First-principles data

Within r2SCAN+rVV10, Co5 Fe4(100) (No. 139) (film 8.4 angstroms in thickness) is found to have a surface energy of 3.07 J/m². A two-dimensional crystal of F8 Mg1 Sb2 (No. 12) (1 monolayer) was studied in r2SCAN+D3(BJ) (remark: doubtful), where its mean electron effective mass equals 4.00 electron masses. Within OFR2, B7 P1 Ta4 (No. 65) (short dopant–dopant distance) (remark: doubtful: it includes the strain energy of another functional's geometry) is found to have an interaction energy of the pair (negative for attraction) of -0.351 eV. Within r²SCAN, a P_S center in Cu1 F1 S1 Sr1 (No. 129) (substituted fraction x = 1/8) is found to have a calculated widest gap near the Fermi level of 1.943 eV and a calculated gap between filled and empty levels of 0.000 eV. When undoped Cu1 F1 S1 Sr1 (P4/nmm) is measured, the band gap is 3.1 eV.